Calculated properties

According to r2SCAN, BaRh3Pb2 (P6/mmm) has an energy above the lowest-energy combination of other phases of 36 meV per atom. According to r²SCAN+U, KMnCl2F (P4/mmm) has a ΔEf of -2.3 eV per atom. Experiment gives MnO2 (rutile, P42/mnm) an ordered moment of 2.34 μB (for Mn, neutron scattering). At the PBE level, MnO2 (manganese(IV) oxide) (C2/m) shows a site magnetic moment (max.) of 2.29 μ_B, a saturation magnetisation μ_0M_s of 0.25 T and an energy of the lowest non-ferromagnetic order relative to the ferromagnetic state of -95 meV per magnetic atom. At the r2SCAN level, ScTaOs2 (P4/mmm) shows a cell volume per atom of 16 A^3/atom.